DFT results

* InAlNSb [P3m1, #156], (11-20) surface plane, d_slab = 3.9 Å: PBEsol surface energy 0.25 J m⁻²
* c-boron arsenide: PET-OMat-S+D3(BJ) (machine-learned potential) atomic volume 13.6 Å3/atom; vs experiment: volume = 13.63 Å³/atom (diffraction)